Calculated properties

With MACE-MPA-0 (machine-learned potential), we obtain for HfMoB₄ (hafnium molybdenum boride) (space group Pmmm) (remark: without LO-TO splitting) a maximum zone-center phonon frequency (no LO-TO splitting) of 820 cm-1. Calculations on HfNbO₄ (hafnium niobium oxide) (space group Pc) with PBEsol yield an average distance from the Nb site to its 7 nearest neighbors of 2.096 angstrom. Calculations on ordered MgS₀.₅Se₀.₅ (space group P4/mmm) (+1.5% uniaxial strain parallel to [110]) with HSE06@PBE yield a calculated minimum direct band gap of 3.154 eV. With PBE0@PBE, we obtain for Ga₅AlP₆ (gallium aluminum phosphide) (space group Cm) (-1% (001) biaxial strain) a calculated energy gap of 2.83 eV. Calculations on FeMnPdNi (space group Pmmm) with PBE yield a DOS near EF (about ±0.2 eV) of 1.045 states/eV per atom, an average band velocity magnitude at EF of 3.086 10⁵ m/s, a spin polarization near the Fermi level of -56.77 % and a maximum spin magnetic moment on a single atom of 3.499 μB. With HSE06@PBE, we obtain for In₃AlP₂As₂ (space group Cm) (-1% (001) biaxial strain) a calculated minimum direct band gap of 1.384 eV. Calculations on intermetallic Al₂Cu (space group I4/mmm) (-2% uniaxial strain parallel to [100]) with PET-MAD-S 1.6 (machine-learned potential) yield an average volume per atom of 14.0 Å3/atom. In experiments on unstrained Al2Cu (I4/mcm), the volume is 14.96 Å³/atom (diffraction). Calculations on MgNiSe₂ (magnesium nickel selenide) (space group Cm) with PET-OMat-S (machine-learned potential) yield a formation energy from the elements of -0.60 eV per atom. Calculations on ZrHfSi₂O₈ (space group Imm2) with r2SCAN yield a D_calc of 6.145 g/cc, a mean distance to the closest neighbouring atom of 1.803 angstrom, an a-axis length of 6.375 angstrom, a b of 6.415 angstrom, a length of lattice vector c of 5.999 angstrom and an average distance from the Zr site to its 6 nearest neighbors of 2.073 angstrom. Calculations on a free-standing 2D crystal of BiSbS₃ with r2SCAN yield a mean distance to the closest neighbouring atom of 2.588 angstrom, a geometric thickness (center to center of the outermost atoms) of 6.485 angstrom, an a-axis length of 3.931 angstrom, a b of 7.228 angstrom and a first-shell ⟨d⟩ at the S site of 2.855 angstrom. Calculations on α-titanium (space group P6₃/mmc) (-0.8% (0001) biaxial strain) with EAM (force field) yield an average volume per atom of 17.7 Å3/atom. In the lab, unstrained Ti (P63/mmc) shows a volume of 17.64 Å³/atom (diffraction). Calculations on 2H-silicon carbide (+1.2% (101̄0) biaxial strain) with PBEsol yield an average volume per atom of 10.6 Å3/atom. Experimentally, unstrained SiC (P63mc) has a volume of 10.34 Å³/atom (diffraction). Calculations on SrPbZrHfO₆ (space group I4̄) with PBE yield a formation energy from the elements of -2.89 eV per atom. With PBE, we obtain for a free-standing 2D crystal of InAlO₃ (indium aluminum oxide) (at the lattice parameters of GaAlO₃) (remark: doubtful) an E_vac − E_VBM of 8.52 eV. Calculations on Rb₄PBr (space group P6̄m2) with PET-MAD-S 1.6 (machine-learned potential) yield an elastic constant C44 of 7.66 GPa. Calculations on YScTa₂O₈ (yttrium scandium tantalum oxide) (space group P2) (+1.5% (001) biaxial strain) with HSEsol yield a calculated energy gap of 5.70 eV. Calculations on alpha-manganese sulfide (space group Fm3̄m) (6 GPa) with r²SCAN+rVV10 (remark: not the ground state) yield a DOS near EF (about ±0.2 eV) of 0.284 states/eV per atom, an average band velocity magnitude at EF of 4.812 10⁵ m/s, a spin polarization near the Fermi level of 34.82 % and a maximum spin magnetic moment on a single atom of 4.399 μB. When MnS (α, Fm-3m) at ambient pressure is measured, the ordered moment is 5 μB (for Mn, 4.2 K). Calculations on hexagonal gallium(II) sulfide (+1.5% (0001) biaxial strain) with HSE06@PBE yield a calculated energy gap of 2.14 eV. When unstrained GaS (P63/mmc) is measured, the band gap is 2.5 eV. Calculations on Mg₃SSeTe (space group P3m1) with PBE yield a D_calc of 3.096 g/cc, a mean distance to the closest neighbouring atom of 2.567 angstrom, an a-axis length of 4.277 angstrom, a length of lattice vector c of 10.55 angstrom and an average distance from the Mg site to its 4 nearest neighbors of 2.630 angstrom. With WC, we obtain for AlB₂ (aluminum diboride) (space group P6/mmm) (+2.25% (101̄0) biaxial strain) (remark: without LO-TO splitting) a maximum zone-center phonon frequency (no LO-TO splitting) of 992 cm-1. In experiments on unstrained AlB2 (hexagonal AlB2-type, P6/mmm), the highest zone-centre phonon is 980 cm⁻¹ (Raman scattering). Calculations on a free-standing 2D crystal of In₂GaSe₂S (uniaxial Δa/a0 = +0.75%, with a the shortest lattice vector) with PBEsol yield an in-plane transverse strain of -0.210 %. With PBE, we obtain for ordered Hf₀.₇₅Ti₀.₂₅O₂ (space group Amm2) a D_calc of 8.844 g/cc, a mean distance to the closest neighbouring atom of 2.003 angstrom, an a-axis length of 3.563 angstrom, a b of 7.100 angstrom, a length of lattice vector c of 10.56 angstrom and an average distance from the Ti site to its 4 nearest neighbors of 1.959 angstrom. Calculations on NbV3O8 (space group Cm) with r2SCAN yield a magnetic moment per atom of 0.33 μB/atom. With PBE, we obtain for InGaPAs (space group P3m1) an average volume per atom of 25.1 Å3/atom. With PBEsol, we obtain for Li2TiTeO6 (space group Pmm2) a DOS near EF (about ±0.2 eV) of 0.064 states/eV per atom. With MACE-MPA-0 (machine-learned potential), we obtain for CuGa₂Al₃O₈ (copper gallium aluminum oxide) (space group P1) (remark: doubtful) an incompressibility of 170 GPa. With PBE+D3(BJ), we obtain for Ge₃C (space group P3m1) an incompressibility of 83 GPa. With LDA, we obtain for pyrargyrite Ag3SbS3 (space group R3c) (+2.4% biaxial strain in the (0001) plane) a directionally averaged hole effective mass (harmonic mean) of 0.402 m_e, an energy relative to the unstrained structure of 1.025 meV atom⁻¹ and an average in-plane stress (σxx + σyy)/2 (tensile > 0) of 0.261 GPa. Calculations on KSr₂AsCl₂ (space group P6̄m2) with PBE+D2 yield an average volume per atom of 31.9 Å3/atom. Calculations on NaMgP (sodium magnesium phosphide) (space group P4/nmm) with r²SCAN+D4 yield a calculated energy gap of 2.37 eV. Calculations on Mg₄ZrSnO₈ (magnesium zirconium tin oxide) (space group P2/m) (+3% (001) biaxial strain) with r2SCAN (remark: doubtful) yield a directionally averaged hole effective mass (harmonic mean) of 1.536 m_e. Calculations on intermetallic Nb₂WMo₂ (space group I4/mmm) (-1.5% uniaxial strain parallel to [100]) with PBEsol yield a DOS near EF (about ±0.2 eV) of 0.536 states/eV per atom.